r2SCAN+D3(BJ)-ATM predicts that PtNaPO4 [I4/mcm] has a volume of 14.2 Å^3/atom.

r2SCAN+D4 predicts that Cd3BeS3Se [P3m1] (at 1 GPa) has a volume of 22.7 Å^3/atom.

PET-OMAD-S (machine-learned potential) gives PdLa2Mg2 [I4/mmm] a volume of 26.3 Å^3/atom.

PBEsol+D3(BJ) gives Al2TeSSe [Cc] a volume of 26.3 Å^3/atom.

PET-MAD-S 1.6 (machine-learned potential) gives Fr2NbSeCl5 [I4mm] (-1.5% uniaxial strain along [001]) a volume of 31.7 Å^3/atom.

DFT (r2SCAN) predicts that ZrBaP2O8 [P-3m1] has a volume of 15.1 Å^3/atom.

In the lab, unstrained In2S3 (R-3c) shows a volume of 21.83 Å³/atom (diffraction). hybrid DFT (HSE06) gives corundum-type In2S3 (+0.5% equibiaxial strain in (10-10)) a volume of 22.2 Å^3/atom.

DFT (PBEsol) gives AlCuPt2Co2 [P4mm] a volume of 12.6 Å^3/atom.

PET-OMat-S (machine-learned potential) predicts that In2Al3N5 [R3m] has a volume of 12.7 Å^3/atom.

hybrid DFT (HSE06) gives Lu2BaAs2 [I4/mmm] a volume of 29.5 Å^3/atom.

hybrid DFT (HSE06) predicts that AgNi2Cr [P4/mmm] has a volume of 12.3 Å^3/atom.

PBE0 predicts that GeSSe [Cc] has a volume of 26.6 Å^3/atom.

DFT (PBEsol) predicts that BiCaAsO6 [P312] (+1% equibiaxial strain in (11-20)) has a volume of 13.3 Å^3/atom.

PET-OMat-S (machine-learned potential) gives Cu3Si4 [I4/mmm] a volume of 13.7 Å^3/atom.

DFT (PBEsol) gives V2SrBaO7 [C2] a volume of 17.1 Å^3/atom.

DFT (LDA) gives BiRbK2F6 [R3] (+1% equibiaxial strain in (11-20)) a volume of 19.6 Å^3/atom.

DFT (r2SCAN) predicts that PtPdTi2Ge2 [P-4m2] has a volume of 17.4 Å^3/atom.

r2SCAN+D3(BJ)-ATM+SOC predicts that GeTiO4 [Cc] (+2% equibiaxial strain in (100)) (remark: doubtful: the cells may differ in a second way, such as a distortion that only some of them made, so their differences needn't come from the stated change) has a volume of 19.5 Å^3/atom.

DFT (r2SCAN) predicts that GaAl3P2N2 [I4/mmm] has a volume of 12.7 Å^3/atom.

vdW-DF3-opt2 predicts that Ga6AgBa [P4/mmm] has a volume of 21.1 Å^3/atom.

SG4 gives AlB3N4 [P-4m2] a volume of 6.8 Å^3/atom.

DFT (r2SCAN) gives CdGeSe2 [P4/mmm] a volume of 22.6 Å^3/atom.

DFT (PBEsol) gives Na3HF2 [Immm] a volume of 12.8 Å^3/atom.

PET-OMAD-S+D3(BJ) (machine-learned potential) gives Ag2SrS2 [I4/mmm] a volume of 19.5 Å^3/atom.

optB88-vdW predicts that ZrHf2C2 [R-3m] has a volume of 15.3 Å^3/atom.

When unstrained Sn (Fd-3m) is measured, the volume is 34.19 Å³/atom (diffraction). GFN1-xTB (tight binding) gives α-Sn (-2.4% equibiaxial strain in (001)) a volume of 33.9 Å^3/atom.

DFT (PBEsol) gives AlGa3N4 [I-42m] a volume of 11.1 Å^3/atom.

DFT (r2SCAN) gives Cu2ZnSiS2Te2 [C2] a volume of 21.9 Å^3/atom.

GFN1-xTB (tight binding) gives Si3C [P-4m2] (+1.6% equibiaxial strain in (001)) a volume of 16.3 Å^3/atom.

hybrid DFT (HSE06) predicts that Ga2W [Cmcm] has a volume of 15.1 Å^3/atom.

PET-OMAD-S+D3(BJ) (machine-learned potential) gives BaO [P63/mmc] a volume of 23.8 Å^3/atom.

As measured, NaF (Fm-3m) has a volume of 12.49 Å³/atom (341 K, diffraction). PBEsol+D3(BJ) predicts that rock-salt NaF [Fm-3m] has a volume of 11.8 Å^3/atom.